Simulation summary

PBEsol predicts that the neutral point defect Hgᵢ in beta-mercuric sulfide (32-atom supercell) has a calculated energy of the lowest unoccupied state relative to the highest occupied state of 0.000 eV. r2SCAN predicts that palladium monotelluride (P4₂/m) has an average DOS within approximately ±0.4 eV of the Fermi level of 0.235 states/eV per atom. MACE-MPA-0+D3(BJ) (machine-learned potential) predicts that CdO₄SnZn (Pmma) has an atomic volume of 13.1 A^3/atom. PET-MAD-S 1.6 (machine-learned potential) predicts that ordered Sn₀.₂₅Si₀.₂₅Ge₀.₅ (I2₁2₁2₁) has an atomic volume of 25.0 A^3/atom. r2SCAN+D3(BJ) gives a 2D sheet of Bi₃SbSe₃Te₃ (Cm) (2 monolayers) (remark: doubtful) an EA of 4.56 eV. PBE predicts that the point defect Sc_Al in AlBP₂ (P3m1) (on 1 of 9 sublattice sites) has an a of 3.504 Å, a lattice parameter c of 6.114 Å, an avg. dopant–NN distance (4 neighbors) of 2.425 Å and a per-atom volume change ΔV/V0 of 0.675 %. PBEsol predicts that a neutral H interstitial in wurtzite ZnO (P63mc) (36-atom cell) has a greatest distance moved by any host atom of 0.832 Å. PBE0@PBE gives the CCsNS (1 0 0) surface (Pnma) (d_slab = 7.9 Å) a calculated electronic band gap of 5.76 eV. PBE predicts that TiVC2 (P4/mmm) has an average DOS within approximately ±0.2 eV of the Fermi level of 0.415 states/eV per atom and an avg. Fermi velocity vF of 4.437 10⁵ m/s. r2SCAN predicts that Ga5AlSbAs5 (P2) has an atomic volume of 23.7 A^3/atom. PBEsol gives Bi substituting for Mg in MgCdTe2 (P3m1) (1 in 9) an a of 4.596 Å, a lattice parameter c of 7.542 Å, an avg. dopant–NN distance (4 neighbors) of 3.055 Å and a per-atom volume change ΔV/V0 of 1.962 %. PBE gives the (010) surface of ZrTi2FeNi2 (P21/m) (8.2 Å film) (remark: doubtful: it includes the strain energy of another functional's geometry) a surface energy σ of 2.04 J m⁻². PBEsol gives the point defect Li_Cu in Al₂CuMg (Cmcm) (x_Li = 12.5%) an average DOS within approximately ±0.4 eV of the Fermi level of 0.277 states/eV per atom. r2SCAN+D3(BJ) predicts that the Cd₂HgS₂Se (11-20) surface (P3m1) (d_slab = 8.4 Å) has an E_vac − E_VBM of 5.95 eV. r2SCAN gives GaHSiSr (P3m1) an atomic volume of 18.7 A^3/atom. Measurements on it find a volume of 19.00 Å³/atom (diffraction). PBE+D3(BJ) gives a 2D sheet of Bi2Te3-type diindium tritelluride (2 monolayers) an average DOS within approximately ±0.2 eV of the Fermi level of 0.341 states/eV per atom.